First-principles data

Task: estimate the HSE06 result for orthorhombic indium(III) telluride (Imm2).
Answer: computed Eg 0.80 eV
When In2Te3 (high-temperature, sphalerite, F-43m) is measured, the band gap is 1.04 eV (298 K).

Q: What does HSE03 give for tetragonal ordered Mg2Si0.5Ge0.5(101) surface (P4/mmm) (film thickness 10.9 Å)?
A: The computed Eg is 0.72 eV.

Task: estimate the GGA-PBE result for tetragonal ZrAgGe(001) surface (I4/mmm) (film thickness 7.2 Å).
Answer: computed Eg 0.00 eV

Task: estimate the PW91 result for a sheet of trigonal hafnium ditelluride (P-3m1) (5 ML).
Answer: computed Eg 0.00 eV

Task: estimate the PBE0 result for tetragonal Zr3SnO8 (I-42m).
Answer: computed Eg 6.27 eV

Q: What does GFN1-xTB (tight binding) give for orthorhombic Si3Ge2C3 (Fmm2)?
A: The computed Eg is 0.99 eV.

Task: estimate the PBEsol0 result for zinc-blende cadmium selenide (F-43m).
Answer: computed Eg 1.98 eV
In experiments on CdSe (F-43m), the band gap is 1.7 eV (zincblende, 300 K).

Task: estimate the HSE06@PBE result for tetragonal Sr2ZnN2 (I4/mmm).
Answer: computed Eg 1.75 eV

Task: estimate the PBE0@PBE result for trigonal magnesium silicon nitride(11-20) surface (P3m1) (film thickness 9.3 Å).
Answer: computed Eg 3.73 eV
Experimentally, bulk MgSiN2 (Pna21) has a band gap of 5.6 eV (X-ray emission and absorption).

Task: estimate the r²SCAN result for trigonal ordered Hg0.5Mg0.5Se (P3m1).
Answer: computed Eg 0.68 eV

Task: estimate the HSE06@PBE result for monoclinic B3Al2As5(100) surface (C2) (film thickness 12.4 Å).
Answer: computed Eg 1.42 eV

Task: estimate the GGA-PBE result for a (001) film of cobalt (thickness of about 12 Å, with substitution of the outermost Co by Fe).
Answer: computed Eg 0.00 eV

Q: What does HSE06@PBE give for a sheet of rhombohedral cadmium chloride (R-3m) (2 ML)?
A: The computed Eg is 5.03 eV.
In experiments on bulk CdCl2 (R-3m), the band gap is 6.4 eV (single crystal, near-normal-incidence reflectance).

Q: What does r²SCAN give for monoclinic LiAgTaNbO6 (C2)?
A: The computed Eg is 2.70 eV.

Task: estimate the HSE06@PBE result for the (010) surface of InGa2P3 (Imm2) (11.8 Å film).
Answer: computed Eg 1.52 eV

Task: estimate the LAK result for triclinic HfTaTiRuO8 (P-1).
Answer: computed Eg 0.25 eV

Task: estimate the GGA-PBEsol result for hexagonal AlCu(11-20) surface (P-6m2) (film thickness 13.8 Å).
Answer: computed Eg 0.00 eV
When bulk AlCu (C2/m) is measured, the band gap is 0 eV (metallic, no gap).

Q: What does PBEsol+D3(BJ) give for wurtzite cadmium telluride(10-10) surface (film thickness 16.2 Å)?
A: The computed Eg is 1.00 eV.
When CdTe (P63mc) is measured, the band gap is 1.47 eV (film, UV-Vis absorption).

Q: What does HSE06@PBE give for rhombohedral KAgLi2Ta2Nb2O12 (R3)?
A: The computed Eg is 4.40 eV.

Task: estimate the HSE06@PBE result for the (100) face of cassiterite (tin dioxide) (film thickness 7.2 Å).
Answer: computed Eg 2.99 eV
In experiments on bulk SnO2 (P42/mnm), the band gap is 3.64 eV.

Q: What does RPBE give for trigonal Ga2NP (P3m1)?
A: The computed Eg is 0.00 eV.

Task: estimate the optB88-vdW result for trigonal In2GaAlN4 (P3m1).
Answer: computed Eg 0.53 eV

Q: What does GW (G0W0@PBE) give for cubic gallium phosphide?
A: The computed Eg is 1.99 eV.
When it is measured, the band gap is 2.24 eV (p-type).

Q: What does HSE03 give for tetragonal ordered Hf0.5Ti0.5O2(100) surface (I-4m2) (film thickness 3.9 Å)?
A: The computed Eg is 4.98 eV.
Experiment gives Hf0.5Ti0.5O2 (orthorhombic, Pbcn) an optical gap of 3.42 eV (film, annealed, indirect allowed transition, XPS Hf:Ti 0.38:0.62, optical absorption).